Calculated properties

AlCoCl6 [C2/m] was studied in hybrid DFT (HSE06), where its calculated energy gap equals 3.5 eV.
Within hybrid DFT (HSE06), Zr2Mn2CSi2 [I4/mmm] is found to have a density of states within about 0.2 eV of the Fermi energy of 0.325 states/eV per atom, a degree of spin polarisation around E_F of -34.84 % and a largest local spin magnetic moment μ_spin of 3.440 μB.
CsCl-type GaIr was studied in PET-MAD-S 1.6 (machine-learned potential), where its E_f equals -0.4 eV/atom. Experimentally, GaIr (Pm-3m) has a formation enthalpy of -86.6 kJ/mol (298 K, direct synthesis calorimetry).
Within EAM (force field), TaCo4Cu [F-43m] is found to have a volume of 12 Å³/atom.
Within r2SCAN+D3(BJ), NaK2NF6 [Fm-3m] (remark: without LO-TO splitting) is found to have a highest-frequency Γ mode without LO–TO splitting of 502 cm-1.
Ir7Ta [Fm-3m] was studied in OFR2, where its volume equals 14 Å³/atom.
Within DFT (PBEsol), GaY2Sc2As5 [R-3m] is found to have a volume of 21 Å³/atom.
ScAl3O6 [R-3] was studied in DFT (r2SCAN), where its G_Hill equals 86.12 GPa, its polycrystalline Young's modulus (Hill) equals 228.4 GPa, its elastic modulus C11 equals 326.5 GPa, its elastic modulus C12 equals 161.2 GPa and its elastic modulus C13 equals 168.9 GPa.
C38-type manganese aluminum germanide (-1% uniaxial strain along [100]) was studied in DFT (r2SCAN), where its density of states within about 0.2 eV of the Fermi energy equals 0.324 states/eV per atom, its degree of spin polarisation around E_F equals 46.67 % and its largest local spin magnetic moment μ_spin equals 2.576 μB. Experiment gives unstrained MnAlGe (P4/nmm) an ordered moment of 1.4 μB (powder, for Mn, neutron diffraction).
Hf2OCl5 [I4/mmm] (+1% biaxial strain in the (001) plane) was studied in hybrid DFT (HSE06), where its calculated energy gap equals 0.0 eV.
Within DFT (r2SCAN), AlOsNbMg [F-43m] (remark: without LO-TO splitting) is found to have a highest-frequency Γ mode without LO–TO splitting of 369 cm-1.
tetraarsenic trisulfide (As4S3) [R-3m] was studied in rev-vdW-DF2 (remark: doubtful: it relaxed to a cell whose proportions differ from the given one's by over 8%), where its E_f equals -0.1 eV/atom.
NiPdF6 [R-3] (spins 90° spiral) was studied in AM05, where its total magnetic moment per atom equals 0.0 μB/atom. Measurements on NiPdF6 (LiSbF6 type, R-3) find a saturation moment per atom of 0.177 μB (4.2 K, magnetization vs 1/H).
Within DFT (r2SCAN), GaLiRh4Ge2 [P4/mmm] (on the lattice of Co4LiGaGe2) is found to have a calculated energy gap of 0.0 eV.
NiY2O4 [Cmce] was studied in DFT (r2SCAN), where its total magnetic moment per atom equals 0.0 μB/atom.
Within DFT (PBEsol), La7YO12 [Pm] is found to have a volume of 15 Å³/atom.
Within DFT (PBEsol), Rh2Ni3 [I4/mmm] is found to have a volume of 12 Å³/atom.
Pd9CoV2 [P4/mmm] was studied in DFT (r2SCAN), where its density of states within about 0.4 eV of the Fermi energy equals 0.971 states/eV per atom, its degree of spin polarisation around E_F equals 24.63 % and its largest local spin magnetic moment μ_spin equals 2.305 μB.
HgZn2Se3 [P1] (on the lattice of Zn2HgS3) was studied in hybrid DFT (HSE06), where its mean nearest-neighbor separation equals 2.411 Å and its Se-site bond distance averaged over the first neighbor shell equals 2.452 Å.
Within DFT (PBEsol), BaLiZnAl [R3m] is found to have a density of states within about 0.2 eV of the Fermi energy of 0.526 states/eV per atom and a mean Fermi velocity ⟨v_F⟩ of 3.893 10⁵ m/s.
SnCuRuSc [F-43m] was studied in hybrid DFT (HSE06) (remark: doubtful: it includes the strain energy of another functional's geometry), where its E_f equals -0.4 eV/atom.
Within DFT (r2SCAN), Ni3WV3Si5 [R3m] (remark: doubtful: it includes the strain energy of another functional's geometry) is found to have an E_f of -0.1 eV/atom.
Within LDA+SOC, alpha-tin(II) oxide [P4/nmm] is found to have a density of states within about 0.2 eV of the Fermi energy of 0.051 states/eV per atom.
Within MACE-MPA-0 (machine-learned potential), TaCu2LiSeS3 [Ima2] is found to have a G_Hill of 13.44 GPa, a polycrystalline Young's modulus (Hill) of 33.84 GPa, a highest Γ-point phonon frequency of the simulation cell of 409.1 cm-1, a configurational energy (Cm ordering taken as zero) of 0.122 meV atom⁻¹, a Poisson's ratio from the Hill-averaged bulk and shear moduli of 0.259 and a polycrystalline longitudinal sound velocity of 3.142 km/s.
Within PET-OMat-S (machine-learned potential), Fe8Mo [I4/mmm] is found to have a K_0 of 71 GPa.
Hg2AuAg3O8 [P-1] (+1% uniaxial strain along [100]) was studied in DFT (PBEsol), where its electron effective mass m* equals 1.27 m₀.
ordered Mg0.25Cd0.75Te0.25Se0.75 [R3m] was studied in hybrid DFT (HSE06), where its ρ equals 5.045 g cm⁻³, its mean nearest-neighbor separation equals 2.644 Å, its cell length a equals 8.770 Å, its cell length c equals 10.76 Å and its ⟨d⟩ from the Mg site to its 4 NNs equals 2.635 Å.
Within MS-PBEl, SmKSe2 [R-3m] is found to have a density of states within about 0.2 eV of the Fermi energy of 1.094 states/eV per atom, a mean Fermi velocity ⟨v_F⟩ of 0.695 10⁵ m/s, a degree of spin polarisation around E_F of 100 % and a largest local spin magnetic moment μ_spin of 5.142 μB.
Within PET-MAD-S 1.6 (machine-learned potential), BiPTe2S4 [P1] is found to have a volume of 30 Å³/atom.
Within DFT (r2SCAN), TaScMg [I4mm] is found to have an E_f of 0.1 eV/atom.
Within hybrid DFT (HSE06), AlBaAsPO8 [P3m1] (+1.8% shear strain between [1-100] and [0001]) is found to have a calculated energy gap of 0.0 eV.
Li5PO [P4/mmm] was studied in DFT (PBEsol) (remark: doubtful: the cell is unstable against strain in DFT), where its elastic modulus C11 equals 125.9 GPa, its elastic modulus C12 equals 17.75 GPa, its elastic modulus C13 equals 26.28 GPa, its elastic modulus C33 equals 100.9 GPa and its elastic modulus C44 equals -13.69 GPa.